In the lab, Al2Ca (Fd-3m) shows a volume of 21.49 Å³/atom (diffraction). According to SevenNet-0 (machine-learned potential), Al2Ca (I4_1/amd, No. 141) has an average volume per atom of 21.5 A^3/atom.
According to PBE0@PBE, the point defect C_N (site 2 of 8) in ordered Ge0.5Si2.5N4 (Pm, No. 6) (6.25% C) (remark: doubtful) has a theoretical largest Eg near the Fermi energy of 2.453 eV.
According to DFT (PBEsol), the neutral point defect Vac_Pt in tetragonal Pt2Si (24-atom cell) has a mean outward relaxation of the nearest neighbours around the defect of -0.042 Å and a maximum host-atom displacement of 0.074 Å.
At the DFT (PBE) level, Li3LaCSe (P3m1) shows a theoretical bandgap of 1.65 eV.
According to PET-MAD-S 1.6+D3(BJ) (machine-learned potential), YSc2F9 (P-3m1) has a transverse elastic wave velocity in the polycrystal of 3.659 km s⁻¹ and a θD from elastic constants of 468.9 K.
At the r2SCAN meta-GGA level, the neutral point defect Zr_Ir in IrZr2 (I4/mcm, No. 140) (24-atom cell, Zr-rich) shows a formation energy E_f of 1.22 eV.
According to r2SCAN meta-GGA, the neutral point defect Vac_As in NaCl-type AlAs (54-atom cell, Al-rich) has a formation energy E_f of 0.33 eV.
At the BLYP level, GaO3Y (R-3c, No. 167) shows a formation energy per atom of -2.80 eV atom⁻¹.
At the DFT (PBE) level, ordered Hg0.5Zn0.5Se (R3m, No. 160) shows a theoretical occupied-unoccupied gap of 0.000 eV.
At the DFT (PBEsol) level, the (11-20) facet of ordered Cd0.5Zn0.5S (R3m, No. 160) (3.9 Å film) shows an ionisation energy of 6.18 eV.
According to DFT (PBEsol), the (001) facet of HILi2O (Pnma, No. 62) (6.5 Å film) has an ionisation energy of 6.01 eV.
According to DFT (PBE), the neutral point defect S_i in ordered SnS1.5Se0.5 (Ima2, No. 46) (24-atom cell, from the pure elements) has a formation energy E_f of 1.02 eV.
At the r2SCAN meta-GGA level, the (10-10) surface of Sc2Al (P63/mmc) (4.2 Å film) shows an average nearest-neighbor distance of 2.849 Å, a slab thickness between the outermost nuclei of 3.133 Å and a min. internuclear distance of 2.730 Å.
According to DFT (PBEsol), AlGaS3 (Cm, No. 8) has a theoretical bandgap of 1.25 eV.
At the DFT (PBEsol) level, the (100) facet of O'3-NaNiO2 (C2/m, No. 12) (10.0 Å film) shows an ionisation energy of 5.11 eV.
At the MACE-MPA-0 (machine-learned potential) level, Ge2O6PbSr (P4/mmm, No. 123) shows an elastic stiffness c44 of 138.6 GPa.
At the PBE+D3 level, a freestanding sheet of CdCl2 (R-3m, No. 166) (1 layer) shows a cleavage energy Ecl of 0.18 J/m2.
According to DFT-LDA, C3Ti4 (R-3m, No. 166) has a near-Fermi-level density of states (DOS, window half-width ≈ 0.4 eV) of 0.634 states/eV per atom.
According to DFT (PBEsol), the (10-10) surface of CoFe (R-3m) (5.0 Å film) has an average nearest-neighbor distance of 2.405 Å, a slab thickness between the outermost nuclei of 4.217 Å and a min. internuclear distance of 2.374 Å.
At the DFT (PBEsol) level, the (11-20) surface of Si2CGe (P3m1) (6.8 Å film) shows an electron affinity (EA) of 4.39 eV.
Experimentally, GdN (Fm-3m) has an ordered moment of 7 μB (film, 79.4 nm, for Gd, SQUID saturation magnetisation). According to DFT (PBEsol), B1 GdN has a near-Fermi-level density of states (DOS, window half-width ≈ 0.2 eV) of 0.058 states/eV per atom, a near-EF spin polarization of 72.47 % and a maximum local spin moment of 6.810 μ_B.
At the PET-MAD-S 1.6 (machine-learned potential) level, MoNbSi8Ti2Zr4 (Cm, No. 8) shows a formation energy per atom of -0.78 eV atom⁻¹.
At the PET-MAD-S 1.6+D3(BJ) (machine-learned potential) level, As3B2Ga (Imm2, No. 44) shows an average volume per atom of 16.0 A^3/atom.
According to DFT (PBEsol), the (11-20) facet of CSi5 (P3m1, No. 156) (7.2 Å film) has a work function φ of 4.77 eV.